First-principles data

Formula & Symmetry & System & Theory & Remark & Result & measured \\
\hline
SrCa₃Pt₂Pd & R-3m & R-3m ordering, 25% unlike pairs & HSE06 & doubtful: it includes the strain energy of another functional's geometry & ΔH_f -0.8 eV per atom & - \\
VWZr₂C₄ & R-3m & - & WC & - & density of states within about 0.2 eV of the Fermi energy 0.395 states/eV per atom & - \\
CoAgAl₂ & Fm-3m & - & r2SCAN & - & atomic volume 14 A^3/atom & - \\
Y₅Ge₃ & P6₃/mcm & - & r2SCAN & - & a 8.494 Å; unit-cell edge length c 6.437 Å; calculated density 5.469 g/cm³; mean distance to the closest neighbouring atom 2.956 Å; shortest Ge–neighbor distance in the first coordination shell 2.919 Å; first-shell Ge bond distance (max.) 3.695 Å & a = 8.47, c = 6.35 Å (hexagonal), density 5.4 g/cm³ (hexagonal) \\
BC8 Si & - & uniaxial ε_[110] = +3%, ε_⊥ = 0 & PET-OMAD-S (machine-learned potential) & - & E_strain 6.679 meV per atom; stress along the uniaxial loading direction (positive for tension) 3.943 GPa & - \\
VF₄ & P2₁/c & ferromagnetic (001) sheets with alternating magnetization & HSE06+D3(BJ) & - & calculated band gap 4.0 eV & - \\
Pb2O3 & R-3 & - & r2SCAN+rVV10 & - & a 5.748 Å; unit-cell edge length c 17.60 Å; calculated density 9.148 g/cm³; mean distance to the closest neighbouring atom 2.205 Å & Pb2O3 (monoclinic, P21/c): density 10.05 g/cm³ \\
Ni2CoCuIn8 & P422 & on the lattice of Ni2AgCuIn8 & r2SCAN & - & density of states within about 0.4 eV of the Fermi energy 0.580 states/eV per atom; G_H 18.93 GPa; E_Hill 51.31 GPa; elastic stiffness constant C11 96.64 GPa; elastic stiffness constant C12 48.21 GPa; elastic stiffness constant C13 46.08 GPa & - \\
Sr₂Os₄GeP₃ & Amm2 & lattice fixed to that of Sr₂Fe₄GeP₃ & r2SCAN & - & density of states within about 0.2 eV of the Fermi energy 0.392 states/eV per atom & - \\
TaNb2MoS8 & Pmm2 & at 0.5 GPa & GFN1-xTB (tight binding) & doubtful: this method may have relaxed the cell to another structure than the given one & atomic volume 17 A^3/atom & - \\
ordered Si₀.₅Ge₀.₅S₂ & P222₁ & - & PBEsol & - & atomic volume 23 A^3/atom & - \\
IrCo₂PtAl₄ & R-3m & - & PBEsol+DMFT & - & largest long-lived d-shell local moment in the paramagnetic state 0.525 Bohr magnetons; instantaneous d-shell moment (maximum over sites) 1.401 Bohr magnetons; m*/m_band 1.901 & - \\
Nb₄Ga₃ & P6/mmm & uniaxial strain ∥ [1-100]: +0.5% & r2SCAN & - & ⟨ε_⊥⟩ -0.147 % & - \\
Fe₇Ni & Cmmm & - & MACE-MPA-0 (machine-learned potential) & - & atomic volume 12 A^3/atom & - \\
CTe2 & Pnma & - & PBEsol & - & m_e* 0.81 m0 & - \\
rhombohedral Se & R-3 & at 3 GPa & HSE06+D3 & doubtful: two programs disagree under rev-vdW-DF2 & calculated band gap 1.9 eV & Se (rhombohedral (Se6 rings), R-3) at ambient pressure: band gap 1.9 eV \\
LiScSe₂ & P3m1 & - & PET-OMat-S (machine-learned potential) & - & ΔH_f -1.6 eV per atom & - \\
wolframite InNbO₄ & - & uniaxial strain ∥ [010]: +1.5% & evGW@r2SCAN & - & calculated smallest direct gap 5.508 eV; median energy of optical excitations 9.576 eV & - \\
Nb₂MoO₆ & P-31c & - & r2SCAN-L & doubtful: it includes the strain energy of another functional's geometry & relative energy vs. the P-31m ordering with 67% heteroatomic pairs -88.51 meV per atom & - \\
AgIn₅ & P4/mmm & - & PBEsol & - & a 3.242 Å; unit-cell edge length c 13.51 Å; calculated density 7.975 g/cm³; mean distance to the closest neighbouring atom 3.111 Å & - \\
Sb₃Al₅PAs₇ & Pm & - & MACE-MPA-0 (machine-learned potential) & without LO-TO splitting & maximum zone-center phonon frequency (no LO-TO splitting) 369 cm⁻¹ & - \\
C₂Cl₄N₃As & Cmcm & - & rVV10 & doubtful & directional harmonic mean hole mass ⟨1/m_h*⟩⁻¹ 1.733 m0 & - \\
perfluoronaphthalene (C₁₀F₈) & - & uniaxial strain ∥ [010]: +0.8% & PET-OMat-S+D3(BJ) (machine-learned potential) & - & atomic volume 13 A^3/atom & unstrained C10F8 (P21/c): volume 11.76 Å³/atom (100 K, diffraction) \\
PbSnGePAs & P1 & - & r2SCAN & - & density of states within about 0.2 eV of the Fermi energy 0.160 states/eV per atom; G_H 12.92 GPa; E_Hill 35.49 GPa; Poisson's ratio ν_H in the Hill approximation 0.373; v_L (polycrystal) 3.197 km/s; transverse wave speed c_T in a polycrystalline solid 1.438 km/s & - \\